Calculated properties

r²SCAN run on Zr2Co2Al in Immm, (100) surface, 4.0 Å film finished: mean distance to the nearest neighbour = 2.403 Å, distance between the film's outermost nuclei = 2.661 Å, shortest distance between two atoms = 2.284 Å
rVV10 run on tungstenite (tungsten(IV) sulfide) in P6_3/mmc, No. 194 finished: volume = 18.6 Å³/atom; vs expt.: volume = 17.68 Å³/atom (diffraction)
WC run on BaCa in P4/nmm, (101) surface, 8.3 Å film finished: density of states within about 0.2 eV of the Fermi level = 1.683 states/eV per atom
HISS run on (100) intermetallic EuGa4 surface in I4/mmm, No. 139, film 4.3 angstroms in thickness finished: net magnetic moment = 1.50 μB/atom
r²SCAN run on FeGeScSiZr in Cm, No. 8 finished: mean distance from Ge to its 3 nearest neighbours = 2.447 Å, mean distance from Si to its 3 nearest neighbours = 2.388 Å
PBEsol run on alpha-La2O9W2, As substitutional on W (AsW) (5-fold site), 1 in every 4 substituted (remark: doubtful: two programs disagree under PBEsol) finished: substitution energy = 5.22 eV
HSE06 run on (110) intermetallic RhNi4Al5 surface in P4/mmm, No. 123, film 4.1 angstroms in thickness (remark: doubtful: it includes the strain energy of another functional's geometry) finished: surface energy = 1.87 J/m2
TASK run on ullmannite-type IrSbSe, Fe substitutional on Ir (FeIr), 1 in every 8 substituted finished: net spin moment of the cell = 0.996 μB, largest spin moment on one atom = 1.901 μB
r²SCAN run on intermetallic LaPdNi4 in Cmmm, No. 65 finished: lattice constant a = 4.874 Å, lattice constant b = 9.157 Å, lattice constant c = 4.002 Å
LDA run on GaAs in P42/mnm, (100) surface, 13.8 Å film (remark: doubtful: it includes the strain energy of another functional's geometry) finished: surface energy = 0.53 J/m2; vs expt.: GaAs (zinc-blende, F-43m): surface energy = 0.86 J/m² ((110) face)
HSE06 run on Cs4RhO4 in C2/m, (010) surface, 9.9 Å film finished: net magnetic moment = 0.33 μB/atom
HSE06 run on TaNb7AsP7 in P2, neutral As-on-P antisite (site 3 of 5), 32-atom cell finished: density of states within about 0.4 eV of the Fermi level = 0.149 states/eV per atom
HSE06+D3(BJ) run on MgMoF6 in C2/m finished: calculated widest gap near the Fermi level = 3.332 eV, calculated gap between filled and empty levels = 2.222 eV, largest spin moment on one atom = 1.278 μB
PET-OMat-S (machine-learned potential) run on lithium calcium arsenide LiCaAs in P4/nmm, No. 129, neutral As-on-Li antisite defect (AsLi), 24-atom supercell, referenced to the pure elements finished: formation energy = 2.48 eV
HSE06 run on sodium aluminum lead oxide NaAlPb2O6 in R3, No. 146 finished: volume = 12.1 Å³/atom
PBEsol run on intermetallic LaAgZn2 in Fm-3m, No. 225, Sn substitutional on Zn (SnZn), 1 in every 16 substituted finished: density of states within about 0.4 eV of the Fermi level = 0.423 states/eV per atom
PET-MAD-S 1.6 (machine-learned potential) run on BeCdHgTe3 in Cm, (010) surface, 8.7 Å film finished: surface energy = 0.24 J/m2
PBEsol run on gold zinc germanide AuZnGe in F-43m, No. 216, Al substitutional on Zn (AlZn), 1 in every 8 substituted finished: density of states within about 0.4 eV of the Fermi level = 0.278 states/eV per atom
PBEsol run on (110) intermetallic WAu surface in Pm-3m, No. 221, film 9.0 angstroms in thickness finished: surface energy = 0.90 J/m2
r²SCAN run on (110) intermetallic MgRuIrSn surface in F-43m, No. 216, film 4.4 angstroms in thickness finished: mean distance to the nearest neighbour = 2.629 Å, distance between the film's outermost nuclei = 3.230 Å, shortest distance between two atoms = 2.559 Å
r²SCAN run on MoOBr4 in I4, Cl substituting for O, 1 in 5 finished: net spin moment of the cell = 1 μB, largest spin moment on one atom = 0.327 μB
SG4 run on intermetallic Mg6ZnGa in Fmmm, No. 69 finished: density of states within about 0.4 eV of the Fermi level = 0.392 states/eV per atom
HSE06 run on barium hafnium oxide BaHf2O5 in C2/m, No. 12, As substitutional on O (AsO) (site 3 of 8), 1 in every 30 substituted finished: lattice constant a = 18.74 Å, lattice constant b = 4.145 Å, lattice constant c = 9.866 Å, mean distance from the doped site to its 3 nearest neighbours = 2.560 Å, change in volume per atom = 4.241 %
PBEsol run on ordered ScHf0.5Zr2Ti0.5 in P4/mmm, No. 123, neutral vacancy on the Zr sublattice (VZr), 32-atom host supercell finished: density of states within about 0.4 eV of the Fermi level = 1.429 states/eV per atom
LDA run on Ni2Cu3In5 in Cm (remark: doubtful: it includes the strain energy of another functional's geometry) finished: formation energy = -0.09 eV/atom
PBEsol run on intermetallic Mg14CuBi in P-6m2, No. 187, Li substitutional on Mg (LiMg) (next to 12 Mg), 1 in every 28 substituted finished: density of states within about 0.4 eV of the Fermi level = 0.414 states/eV per atom
PBEsol run on Sb3Se4, neutral Sb vacancy (site 1 of 2) in a sheet, 28-atom cell finished: height between the outermost atoms = 9.971 Å, mean outward shift of the defect site's first shell of neighbours = 0.058 Å, largest shift of a host atom = 0.259 Å
PBEsol+DMFT run on chromium titanium zirconium nitride CrTiZrN3 in I4mm, No. 107, neutral vacancy on the N sublattice (VN) (next to 4 Cr, 1 Ti and 1 Zr), 30-atom host supercell finished: largest lasting moment of a d shell in the paramagnet = 2.765 μB, largest instantaneous moment of a d shell = 3.139 μB
WC run on titanium molybdenum nitride TiMo3N4 in P6_3/mmc, No. 194 (remark: doubtful: it includes the strain energy of another functional's geometry) finished: formation energy = -0.90 eV/atom
HSE06 run on ordered Mg0.5Zn0.5O in P4/nmm, No. 129 finished: calculated smallest direct gap = 4.781 eV; vs expt.: Mg0.5Zn0.5O (alloy, P63mc): band gap = 4.5 eV (film)
revTPSS run on intermetallic PtCuAl4 in C2/m, No. 12 (remark: doubtful) finished: density of states within about 0.4 eV of the Fermi level = 0.320 states/eV per atom
PBEsol run on intermetallic Ta2Pt4Ni3, thin film exposing the (001) face, thickness: approx. 8 Å, indexing: ordered cell, substitution: Pd for outermost Ni finished: mean distance to the nearest neighbour = 2.648 Å, height between the outermost atoms = 6.931 Å, distance from a replaced site to the nearest atom of the rest of the film = 2.684 Å